Calculated properties

Compound; Space group; System; Functional; Remark; Result; expt.
CsHoZnTe₃; Cmcm, No. 63; structure relaxed with r2SCAN+rVV10; an optimally tuned hybrid; 4f levels left out; calculated least direct gap 2.67 eV; band gap 2.12 eV (approximate value)
rock salt niobium carbide; -; -; r2SCAN+D4; -; lattice constant a 4.473 Å; a = 4.461 Å (γ, fcc (rock-salt))
double perovskite barium nickel tungstate; -; -; PBE0; -; volume 13.1 Å³/atom; volume 13.12 Å³/atom (diffraction)
Heusler Ni2TiGa; Fm-3m; -; RPBE; -; "spin moment of Ni 0.00 μB; spin moment of Ti 0.00 μB"; -
carlinite (thallium(I) sulfide); -; structure relaxed with r2SCAN+rVV10; G0W0 from r2SCAN; -; calculated least direct gap 1.70 eV; band gap 1.12 eV (anti-CdI2-type superstructure, optical absorption)
monoclinic copper germanium sulfide; -; -; RPBE; -; "longitudinal speed of sound 5.00 km/s; transverse speed of sound 2.75 km/s; Debye temperature 335 K"; longitudinal speed of sound 5.66 km/s (298 K, ultrasonic), Debye temperature 254 K (300 K)
cubic perovskite CsCaCl3; Pm-3m; -; r2SCAN+D3; -; energy of formation -2.69 eV/atom; -
Heusler Ni₂NbGa; -; -; GGA-PBE; -; volume 13.4 Å³/atom; -
LaAu₂Ge₂; I4/mmm, No. 139; -; RPBE; -; "lattice constant a 4.538 Å; lattice constant c 10.689 Å"; a = 4.422, c = 10.45 Å (ThCr2Si2-type tetragonal, 300 K, powder XRD)
hcp dysprosium; P6₃/mmc, No. 194; -; revPBE+D3; 4f moments left out; net moment 0.00 μB/atom; saturation moment per atom 10 μB
silver orthoperiodate; R3̄c, No. 167; -; PBE0; -; energy of formation -0.15 eV/atom; -
neodymium(III) telluride; Pnma, No. 62; -; r2SCAN, corrected for spin-orbit coupling; -; energy of formation -1.72 eV/atom; Nd2Te3 (phase not stated): formation enthalpy -1.65 eV/atom (298 K)
RbPb₂Cl₅; P2₁/c, No. 14; -; LDA; -; "lattice constant a 8.785 Å; lattice constant b 7.741 Å; lattice constant c 12.203 Å; cell angle β 90.14 degrees"; -
ferroelectric lithium niobate; -; -; r²SCAN; -; cohesive energy 6.10 eV per atom; -
NaVSi2O6; C2/c; -; r2SCANh; -; calculated band gap 2.53 eV; -
orthorhombic aluminum tungstate; -; -; r2SCAN+rVV10; -; "lattice constant a 12.472 Å; lattice constant b 9.040 Å; lattice constant c 9.106 Å"; -